In experiments on unstrained Be1 O1 (P63mc), the volume is 6.90 Å³/atom (diffraction). According to MS-B86bl, Be1 O1 (space group F-43m, cubic) (-1% (110) biaxial strain) has an average volume per atom of 6.9 A^3/atom. According to r2SCAN, Fe2 Ga1 Ti3 (space group P4/mmm, tetragonal) has an average volume per atom of 13.6 A^3/atom. Experimentally, unstrained MoIr3 (P63/mmc) has a volume of 14.29 Å³/atom (diffraction). According to r2SCAN-L, D019 MoIr3 (+1.5% (0001) biaxial strain) has an average volume per atom of 15.0 A^3/atom. At the SG4 level, Ga2 Se6 Zn3 (space group R3, rhombohedral) (-1% axial strain in the [0001] direction) shows an average volume per atom of 23.2 A^3/atom. At the AM05 level, B2 P1 Sb1 (space group R3m, rhombohedral) shows an average volume per atom of 14.9 A^3/atom. At the OFR2 level, Al5 Cu1 Ti1 (space group P4/mmm, tetragonal) shows an average volume per atom of 15.5 A^3/atom. According to r2SCAN, As3 Fe4 P1 Te4 (space group P1, triclinic) has an average volume per atom of 17.6 A^3/atom. According to HSEsol, LaLuAg2Cu2Zn6 (space group Imm2) (-1.6% biaxial strain in the (010) plane) has an average volume per atom of 16.8 A^3/atom. At the PET-OMAD-S (machine-learned potential) level, BaAl2Se2Te2 (space group Cccm) (-2% uniaxial strain along [100]) shows an average volume per atom of 31.2 A^3/atom. At the r2SCAN+SOC level, Hf1 Mo2 Ru4 Si5 (space group I4/mmm, tetragonal) shows an average volume per atom of 13.6 A^3/atom. In experiments on La2O3 (Ia-3), the volume is 18.62 Å³/atom (diffraction). At the PBEsol level, hexagonal La2O3 (space group P-3m1) shows an average volume per atom of 16.0 A^3/atom. At the PBEsol level, Mg2 Pd1 Pt1 Si4 Sr2 (space group C222, orthorhombic) shows an average volume per atom of 19.1 A^3/atom. According to PBEsol, Ga4 Hf4 Mo1 V3 (space group I-42m, tetragonal) has an average volume per atom of 16.5 A^3/atom. In the lab, TiTe2 (P-3m1) shows a volume of 26.76 Å³/atom (diffraction). According to LDA, CdI2-type TiTe2 has an average volume per atom of 24.6 A^3/atom. According to vdW-DF-C09, IrRhZnSi (space group F-43m) has an average volume per atom of 13.1 A^3/atom. According to PET-OMat-S (machine-learned potential), Cu1 Ge3 Ni1 O8 (space group Cm, monoclinic) has an average volume per atom of 10.7 A^3/atom.